Formula & Space group & System & Theory & Remark & Result & experimental value \\
\hline
Co$_{2}$FeSb$_{2}$Sc & Pmn2$_{1}$ & Cu-for-Co substitution ($\mathrm{Cu_{Co}}$) (next to 1 Fe, 4 Sb and 3 Sc), 1 of 8 replaced & r2SCAN+rVV10 & - & density of states within about 0.4 eV of the Fermi level 0.390 states/eV per atom; spin polarisation near the Fermi level 47.64 %; net spin moment of the cell 14.01 μB; largest spin moment on one atom 3.205 μB & - \\
AlMoN$_{2}$Ta$_{2}$ & P4/nmm & Fe-for-Al substitution ($\mathrm{Fe_{Al}}$), 1 of 8 replaced & r2SCAN & - & density of states within about 0.4 eV of the Fermi level 0.283 states/eV per atom & - \\
D011 Al$_{3}$Ni & - & Hg-for-Al substitution ($\mathrm{Hg_{Al}}$) (3-fold site), 1 of 24 replaced & r2SCAN & - & density of states within about 0.4 eV of the Fermi level 0.282 states/eV per atom & - \\
GeSi7C7Sn & Cm & neutral Si vacancy (site 4 of 7), 48-atom cell & SG4 & - & density of states within about 0.4 eV of the Fermi level 0.107 states/eV per atom & - \\
HfN$_{6}$Y$_{5}$ & C2/m & neutral Y vacancy ($\mathrm{V_{Y}}$) (site 1 of 3), simulation box of 36 atoms & HSE06 & - & density of states within about 0.4 eV of the Fermi level 0.001 states/eV per atom & - \\
CTi$_{2}$ & I4$_{1}$/amd & - & optB88-vdW & - & density of states within about 0.4 eV of the Fermi level 0.547 states/eV per atom & - \\
Mo$_{3}$Nb$_{5}$ & P4/mmm & neutral Mo vacancy ($\mathrm{V_{Mo}}$) (site 2 of 2), simulation box of 32 atoms & HISS & - & density of states within about 0.4 eV of the Fermi level 0.729 states/eV per atom & - \\
SrHf2N3 & C2/m & Cl substituting for N (4-fold site), 1 in 15 & HSE06 & - & density of states within about 0.4 eV of the Fermi level 0.195 states/eV per atom & - \\
C$_{6}$NbZr$_{5}$ & C2/m & Si-for-C substitution ($\mathrm{Si_{C}}$) (site 2 of 2), 1 of 18 replaced & r2SCAN+D3(BJ) & - & density of states within about 0.4 eV of the Fermi level 0.207 states/eV per atom & - \\
pyrochlore iridate Ir$_{2}$Lu$_{2}$O$_{7}$ & - & neutral antisite Lu on the Ir sublattice ($\mathrm{Lu_{Ir}}$), simulation box of 44 atoms & LDA & - & density of states within about 0.4 eV of the Fermi level 0.442 states/eV per atom & - \\
S$_{8}$Sn$_{3}$Ta & P$\bar{3}$m1 & neutral antisite Ta on the Sn sublattice ($\mathrm{Ta_{Sn}}$) (site 1 of 2), simulation box of 36 atoms & HSE06+D3(BJ) & - & density of states within about 0.4 eV of the Fermi level 0.181 states/eV per atom & - \\
GaRu & P4/mmm & biaxially strained by -1.5% in the (001) plane & LAK & - & density of states within about 0.4 eV of the Fermi level 0.748 states/eV per atom & - \\
BP$_{2}$Ru$_{3}$Sc$_{3}$ & P$\bar{6}$2m & Cu-for-Ru substitution ($\mathrm{Cu_{Ru}}$), doped with 16.7% copper & OFR2 & - & density of states within about 0.4 eV of the Fermi level 0.350 states/eV per atom & - \\
HfN$_{2}$W & P$\bar{6}$ & Mo-for-W substitution ($\mathrm{Mo_{W}}$) (3-fold site), doped with 16.7% molybdenum & PBEsol & - & density of states within about 0.4 eV of the Fermi level 0.159 states/eV per atom & - \\
O$_{8}$TiVW$_{2}$ & P2/m & - & r2SCAN+D3(BJ) & not the ground state & density of states within about 0.4 eV of the Fermi level 0.376 states/eV per atom; spin polarisation near the Fermi level 41.23 %; largest spin moment on one atom 1.738 μB & - \\
LaMg$_{5}$Y$_{2}$ & I4/mmm & neutral interstitial B atom ($\mathrm{B_{i}}$), simulation box of 40 atoms & PBEsol & - & density of states within about 0.4 eV of the Fermi level 0.753 states/eV per atom & - \\
AlFe & Pm$\bar{3}$m & - & r2SCAN & - & density of states within about 0.4 eV of the Fermi level 1.036 states/eV per atom; spin polarisation near the Fermi level -78.90 %; largest spin moment on one atom 0.867 μB & ordered moment = 0 μB (for Fe) \\
HfNbPt$_{14}$ & Cmmm & - & PBEsol & - & density of states within about 0.4 eV of the Fermi level 0.870 states/eV per atom; energy of mixing from HfPt7 and NbPt7 in the I4/mmm structure -0.455 meV/atom & - \\
Ag8PdZnAl2 & I4mm & far pair & PBEsol & - & density of states within about 0.4 eV of the Fermi level 0.312 states/eV per atom & - \\
Fe$_{9}$HfNb$_{2}$ & R$\bar{3}$m & Zr-for-Nb substitution ($\mathrm{Zr_{Nb}}$), 1 of 6 replaced & PBEsol & - & density of states within about 0.4 eV of the Fermi level 1.207 states/eV per atom; spin polarisation near the Fermi level -12.20 %; net spin moment of the cell 30.08 μB; largest spin moment on one atom 1.589 μB & - \\
permingeatite (Cu$_{3}$SbSe$_{4}$) & - & vanadium-for-Sb substitution, 1 of 4 replaced & r2SCAN & - & density of states within about 0.4 eV of the Fermi level 0.362 states/eV per atom & - \\
AlAs$_{2}$Ti$_{6}$ & P31m & neutral antisite Al on the As sublattice ($\mathrm{Al_{As}}$), simulation box of 27 atoms & r2SCAN & - & density of states within about 0.4 eV of the Fermi level 0.698 states/eV per atom & - \\
AuGaSc & P$\bar{6}$2m & Zn-for-Ga substitution ($\mathrm{Zn_{Ga}}$), doped with 16.7% zinc & r2SCAN & doubtful & density of states within about 0.4 eV of the Fermi level 0.324 states/eV per atom & - \\
In$_{5}$S$_{8}$ & I$\bar{4}$m2 & neutral interstitial S ($\mathrm{S_{i}}$), simulation box of 26 atoms & PBEsol & - & density of states within about 0.4 eV of the Fermi level 0.080 states/eV per atom & - \\
1T-Se$_{2}$V & - & - & BEEF-vdW & doubtful: it relaxed to a cell whose proportions differ from the given one's by over 8% & density of states within about 0.4 eV of the Fermi level 0.664 states/eV per atom; spin polarisation near the Fermi level 29.54 %; largest spin moment on one atom 0.896 μB & - \\
FeGeNi$_{6}$ & P4/mmm & neutral Ni vacancy ($\mathrm{V_{Ni}}$) (next to 2 Fe, 2 Ge and 8 Ni), simulation box of 32 atoms & r2SCAN & - & density of states within about 0.4 eV of the Fermi level 0.570 states/eV per atom; spin polarisation near the Fermi level -42.94 %; net spin moment of the cell 24.29 μB; largest spin moment on one atom 3.276 μB & - \\
Hf$_{5}$Ru$_{6}$Ta & Immm & neutral Hf vacancy ($\mathrm{V_{Hf}}$) (site 3 of 3), simulation box of 24 atoms & HSE06 & - & density of states within about 0.4 eV of the Fermi level 0.176 states/eV per atom & - \\
AlGa$_{4}$N$_{4}$P & Imm2 & neutral antisite Al on the P sublattice ($\mathrm{Al_{P}}$), simulation box of 50 atoms & PBEsol & - & density of states within about 0.4 eV of the Fermi level 0.108 states/eV per atom & - \\
B$_{3}$Ru$_{2}$ & P6$_{3}$/mmc & - & N12 & - & density of states within about 0.4 eV of the Fermi level 0.220 states/eV per atom & - \\
AuGa$_{6}$Y & P4/mmm & neutral antisite Y on the Ga sublattice ($\mathrm{Y_{Ga}}$) (next to 5 Ga), simulation box of 32 atoms & AM05 & - & density of states within about 0.4 eV of the Fermi level 0.317 states/eV per atom & - \\
1T'-TaTe$_{2}$ & C2/m & - & HSE12 & doubtful: a reported test of magnetic order or of stability may not show what is said of it & density of states within about 0.4 eV of the Fermi level 0.276 states/eV per atom & - \\
SSe$_{3}$SnTa & - & Bi-for-Se substitution ($\mathrm{Bi_{Se}}$) (next to 1 Sn and 2 Ta) in a sheet, doped with 4.17% bismuth & HSE06 & - & density of states within about 0.4 eV of the Fermi level 0.186 states/eV per atom & - \\